Computed values

As measured, YInO3 (P63cm) has a static permittivity of 10 (295 K, impedance spectroscopy). RPBE predicts that YInO3 in P63cm has a static dielectric constant ε0 of 15.3.
Measurements on KN3 (I4/mcm) find a static permittivity of 6.9. PBE+D3 predicts that tetragonal KN3 has a static dielectric constant ε0 of 5.6.
r2SCAN+D4 predicts that BiMg2VO6 in Pnma has a static dielectric constant ε0 of 12.1.
HSE06+D3 predicts that rutile MnF2 in P42/mnm (remark: D3 may have made this false) has a static dielectric constant ε0 of 7.4.
When CuSbS2 (Pnma) is measured, the static permittivity is 100 (295 K, at 10 GHz, along chain axis). revPBE+D3 gives chalcostibite CuSbS2 in Pnma a static dielectric constant ε0 of 29.7.
Experiment gives BaO2 (I4/mmm) a static permittivity of 10.7 (298 K, at 2 MHz). B3LYP predicts that tetragonal BaO2 in I4/mmm has a static dielectric constant ε0 of 15.9.
When Ca2MgSi2O7 (P-421m) is measured, the static permittivity is 11.83 (in the basal plane, two-terminal capacitance at 1 MHz). revPBE+D3 predicts that Ca2MgSi2O7 in P-421m has a static dielectric constant ε0 of 11.2.
Measurements on Bi4Ge3O12 (I-43d) find a static permittivity of 16.3. r²SCAN gives Bi4Ge3O12 in I-43d a static dielectric constant ε0 of 15.4.
When BaLa2ZnO5 (I4/mcm) is measured, the static permittivity is 20.3 (ceramic, at microwave frequency). HSE06+D3 predicts that BaLa2ZnO5 in I4/mcm has a static dielectric constant ε0 of 26.9.
As measured, La2MgTiO6 (P21/c) has a static permittivity of 29 (ceramic, microwave frequency). B3LYP predicts that La2MgTiO6 in P21/c has a static dielectric constant ε0 of 33.3.
HSE06+D3 predicts that Bi2MoO6 in P21/c (remark: D3 may have made this false) has a static dielectric constant ε0 of 27.2.
Experimentally, Ba3ZnSb2O9 (P63/mmc) has a static permittivity of 13 (ceramic, at 7.7 GHz). HSE06+D3 gives 6H-perovskite Ba3ZnSb2O9 a static dielectric constant ε0 of 19.0.
In experiments on LaNbO4 (C2/c), the static permittivity is 19.3 (microwave dielectric ceramic). LDA gives fergusonite LaNbO4 in C2/c a static dielectric constant ε0 of 21.4.
In the lab, Ca3Ga3TaSi2O14 (P321) shows a static permittivity of 16.29 (in the basal plane, 295 K, free). r2SCAN+D3 predicts that Ca3Ga3TaSi2O14 in P321 has a static dielectric constant ε0 of 24.0.
Experiment gives Se (P3221) a static permittivity of 8.5 (hexagonal (grey, metallic), at 3.3 cm wavelength). PBE+D3 gives trigonal Se in P3221 a static dielectric constant ε0 of 25.4.
Experimentally, Ba5Ta4O15 (P-3m1) has a static permittivity of 28 (ceramic, at 5.55 GHz). r2SCANh predicts that hexagonal perovskite Ba5Ta4O15 has a static dielectric constant ε0 of 37.4.
Experiment gives KMgF3 (Pm-3m) a static permittivity of 5.98. r2SCANh gives parascandolaite (KMgF3) a static dielectric constant ε0 of 6.1.
Experiment gives Mg3(BO3)2 (Pnnm) a static permittivity of 7.2 (ceramic, at 16 GHz). r2SCANh predicts that kotoite-type Mg3(BO3)2 has a static dielectric constant ε0 of 7.0.
Measurements on DyFeO3 (Pnma) find a static permittivity of 24.2 (along b, 2 K, LCR meter at 27 kHz). revPBE predicts that DyFeO3 orthoferrite has a static dielectric constant ε0 of 53.8.
Experiment gives Mn4Nb2O9 (P-3c1) a static permittivity of 16 (at microwave frequency). GGA-PBE gives Mn4Nb2O9 in P-3c1 a static dielectric constant ε0 of 25.8.
Experimentally, MnWO4 (P2/c) has a static permittivity of 14.3 (298 K, eps22 component, 5-500 kHz). GGA-PBEsol predicts that huebnerite MnWO4 has a static dielectric constant ε0 of 21.5.
Measurements on Ca(In0.5Nb0.5)O3 (alloy, perovskite) find a static permittivity of 30 (ceramic, microwave frequency). r²SCAN predicts that double perovskite Ca2InNbO6 has a static dielectric constant ε0 of 26.8.
r2SCAN+D3, with HSE06's ε∞ predicts that Bi3FeMo2O12 in C2/c (remark: D3 may have made this false) has a static dielectric constant ε0 of 25.2.
When ZrS2 (P-3m1) is measured, the static permittivity is 34.5 (CdI2 type, in the basal plane, 298 K, infrared reflectance). GGA-PBE predicts that 1T-ZrS2 in P-3m1 has a static dielectric constant ε0 of 33.0.
In experiments on GaSb (F-43m), the static permittivity is 15.7 (300 K). r2SCAN+D4 predicts that zinc blende GaSb has a static dielectric constant ε0 of 16.3.
When BaGa2Ge2O8 (P21/c) is measured, the static permittivity is 7 (P21/a, ceramic, at ~13 GHz, 98% dense). r2SCAN+rVV10 predicts that BaGa2Ge2O8 in P21/c has a static dielectric constant ε0 of 7.1.
Experimentally, Mg(OH)2 (P-3m1) has a static permittivity of 8.9 (brucite). r2SCAN0 predicts that brucite Mg(OH)2 in P-3m1 has a static dielectric constant ε0 of 6.8.
Experiment gives LiNbO3 (R3c) a static permittivity of 28 (single crystal, along polar axis). revPBE+D3 predicts that ferroelectric LiNbO3 in R3c has a static dielectric constant ε0 of 35.0.
Experimentally, KIO4 (I41/a) has a static permittivity of 5.09 (scheelite structure, polycrystal, 298 K). revPBE+D3 gives scheelite-type KIO4 a static dielectric constant ε0 of 6.0.
In experiments on InBr (Cmcm), the static permittivity is 34.7. LDA predicts that InBr in Cmcm has a static dielectric constant ε0 of 40.0.
In experiments on CdS (P63mc), the static permittivity is 8.9 (300 K). HSE gives wurtzite CdS in P63mc a static dielectric constant ε0 of 8.7.
In experiments on Ca(Al0.5Ta0.5)O3 (alloy, perovskite, P21/c), the static permittivity is 20 (ceramic, microwave frequency). BLYP gives double perovskite Ca2AlTaO6 a static dielectric constant ε0 of 26.1.